| Compound | Space group | Case | Functional | Calculated E_g [eV] | expt. |
|---|---|---|---|---|---|
| NaScW2O8 | P-3m1 | - | HSE06 | 5.77 | - |
| Cr6Al2O | P-3m1 | - | HSE12s | 0.00 | - |
| CaK2I4 | C2/m | - | HSE06 | 4.60 | - |
| montroydite (HgO) | - | -2.4% uniaxial strain along [010] | LDA | 0.99 | unstrained HgO (Pnma): band gap 2.19 eV (powder, photoconductivity) |
| NbMnRuGa | F-43m | -4.5% biaxial strain in the (001) plane, other dimensions held | TM | 0.00 | - |
| Na2SiAsP | Ima2 | - | HSE06 | 1.45 | - |
| CaZrSeO6 | P312 | - | r²SCAN | 2.56 | - |
| ZrTaW2C4 | C2/m | at 3 GPa | M11-L | 0.00 | - |